DFT results

Task: estimate the EAM (force field) result for Pb<sub>4</sub>AuPd [#97] (remark: doubtful: it relaxed to a cell whose proportions differ from the given one's by over 8%).
Answer: volume 25.7 Å³ per atom

Q: What does PBE+D3(BJ) give for SnTaSe<sub>4</sub> [#10]?
A: The volume is 24.2 Å³ per atom.

Task: estimate the GGA-PBEsol result for 2H-CuScO<sub>2</sub>(11-20) surface (t<sub>film</sub> = 4.8 Å).
Answer: surface energy 1.20 J/m²

Q: What does GGA-PBE give for MoW<sub>2</sub>Si<sub>6</sub> [#69]?
A: The density of states within about 0.2 eV of the Fermi level is 0.077 states/eV per atom.

Task: estimate the revPBE result for MgZnSe2 [P3m1].
Answer: theoretical band gap 1.81 eV

Q: What does GGA-PBE give for corundum-type Ga<sub>2</sub>O<sub>3</sub>(0001) surface (t<sub>film</sub> = 6.7 Å)?
A: The electron affinity is 4.42 eV.
Experimentally, Ga2O3 (β) has an electron affinity of 4 eV (bulk).

Q: What does HSEsol give for a slab cut parallel to the (11-20) plane of CuLaO<sub>2</sub> (around 8 angstroms thick, outermost lanthanum swapped out for aluminum)?
A: The electron affinity is 2.86 eV.

Q: What does PBEsol+D3 give for Al<sub>2</sub>InBP<sub>4</sub>(11-20) surface [#156] (t<sub>film</sub> = 5.6 Å)?
A: The ionization potential is 5.09 eV.

Task: estimate the GGA-PBEsol result for a Sb<sub>Si</sub> center (next to 1 C) in Si<sub>3</sub>CGe<sub>2</sub> [#156] (substituted fraction x = 1/12).
Answer: substitution energy 1.67 eV

Q: What does GGA-PBEsol give for a vanadium dopant on a W site in WRbKCl<sub>6</sub> [#216] (substituted fraction x = 1/4)?
A: The density of states within about 0.4 eV of the Fermi level is 0.721 states/eV per atom, the spin polarisation near the Fermi level is 13.44 %, the net spin moment of the cell is 1.902 μB and the largest spin moment on one atom is 1.785 μB.

Q: What does r²SCAN give for a Cd<sub>Al</sub> center in Al<sub>4</sub>CuIr [#97] (substituted fraction x = 1/16)?
A: The density of states within about 0.4 eV of the Fermi level is 0.374 states/eV per atom.

Task: estimate the HSE03 result for a W<sub>Mo</sub> center (site 1 of 2) in Mo<sub>2</sub>BiAgO<sub>8</sub> [#82] (substituted fraction x = 1/4).
Answer: theoretical widest gap near the Fermi level 3.078 eV and theoretical gap between filled and empty levels 3.078 eV

Task: estimate the GGA-PBEsol result for B2 AlCo(110) surface [#221] (t<sub>film</sub> = 5.9 Å).
Answer: theoretical band gap 0.00 eV
Experimentally, bulk AlCo (Pm-3m) has a band gap of 0 eV (metallic, no gap).

Task: estimate the WC result for a C<sub>N</sub> center (next to 2 Mo and 4 Ti) in MoTiN [#119] (25% C-doped, under +0.8% (001) epitaxial strain).
Answer: density of states within about 0.4 eV of the Fermi level 0.696 states/eV per atom

Q: What does GGA-PBEsol give for a neutral Fe-on-P antisite in Li2Fe2PAs [Cmm2] (under +1% of biaxial strain in the (110) plane, 24-atom cell)?
A: The mean outward shift of the defect site's first shell of neighbours is -0.012 Å and the largest shift of a host atom is 0.158 Å.

Task: estimate the GGA-PBEsol result for a 2D sheet of SnHfSe<sub>2</sub>S<sub>2</sub>.
Answer: energy of mixing from HfSnSe4 and HfSnS4 as such sheets 3.033 meV/atom

Q: What does optB88-vdW give for BiTlSeTe(11-20) surface [#160] (t<sub>film</sub> = 8.7 Å)?
A: The electron affinity is 3.81 eV.

Q: What does GGA-PBE give for BTaO<sub>4</sub> [#141] (remark: doubtful)?
A: The mean electron effective mass is 4.34 electron masses.

Task: estimate the r²SCAN result for an Y<sub>Al</sub><sup>0</sup> center in AlY<sub>2</sub>Si<sub>2</sub> [#12] (in-plane strain: +1.5% biaxial, plane: (001), cell size: 35 atoms, μ<sub>i</sub> = μ<sub>i</sub>(pure element)) (remark: doubtful: it includes the strain energy of another functional's geometry).
Answer: formation energy 0.96 eV

Q: What does PBE+D3(BJ) give for a 2D sheet of Pb<sub>3</sub>MgI<sub>8</sub> [#10] (number of layers: 2)?
A: The mean electron effective mass is 0.28 electron masses.

Task: estimate the WC result for Sr2CoNiO5 [P4/mmm].
Answer: volume 11.9 Å³ per atom

Q: What does SevenNet-0 (machine-learned potential) give for tetragonal GeO<sub>2</sub>(100) surface (t<sub>film</sub> = 4.5 Å)?
A: The surface energy is 0.73 J/m².

Task: estimate the rVV10 result for a neutral Mo vacancy (next to 4 Se and 2 Te) in WMoTeSe3 [Cm] (24-atom cell).
Answer: theoretical gap between filled and empty levels 0.000 eV

Task: estimate the PBE+D3 result for CdO(110) surface [#225] (t<sub>film</sub> = 6.7 Å).
Answer: surface energy 1.43 J/m²
Experiment gives CdO (Fm-3m) a mean surface energy of 0.5 J/m² (rough surface enthalpy from heat of dissolution of powder, heat of solution calorimetry).

Task: estimate the revTPSS result for rock-salt PbS(001) surface (t<sub>film</sub> = 6.0 Å).
Answer: theoretical band gap 1.84 eV
In experiments on bulk PbS (Fm-3m), the band gap is 0.4 eV (bulk).

Q: What does GGA-PBEsol give for a 2D sheet of TaSe<sub>2</sub>?
A: The lattice constant a is 3.423 Å, the mean distance to the nearest neighbour is 2.587 Å, the height between the outermost atoms is 3.339 Å and the mean distance from Se to its 3 nearest neighbours is 2.587 Å.

Q: What does rVV10 give for a 2D sheet of BiPbTi<sub>2</sub>O<sub>6</sub> [#146] (number of layers: 2)?
A: The mean distance to the nearest neighbour is 2.021 Å, the height between the outermost atoms is 10.82 Å and the mean spacing of the layers is 6.369 Å.

Q: What does HSE06@PBE give for a 2D sheet of beta-GaS (1-layer)?
A: The theoretical band gap is 3.32 eV.
Experiment gives GaS (beta-GaS, hexagonal layered, P63/mmc) a band gap of 2.44 eV (few layers, 10.3 nm, spectroscopic imaging ellipsometry).

Q: What does r²SCAN give for a 2D sheet of SiH [#164] (1-layer)?
A: The electron affinity is 2.82 eV.

Task: estimate the GGA-PBE result for a Ni<sub>Fe</sub> center in FeReAs [#189] (16.7% Ni doping) (remark: doubtful).
Answer: density of states within about 0.4 eV of the Fermi level 0.750 states/eV per atom, spin polarisation near the Fermi level 3.08 %, net spin moment of the cell 1.404 μB and largest spin moment on one atom 0.945 μB

Q: What does GGA-PBEsol give for Hf2MoWO10 [Cm]?
A: The hole mass (harmonic mean over directions) is 2.019 m_e and the energy of mixing from HfWO5 and HfMoO5 in the Pm structure is 1.241 meV/atom.

Task: estimate the GGA-PBE result for a neutral In vacancy in InAl3P4 [P3m1] (32-atom cell).
Answer: mean outward shift of the defect site's first shell of neighbours -0.192 Å and largest shift of a host atom 0.308 Å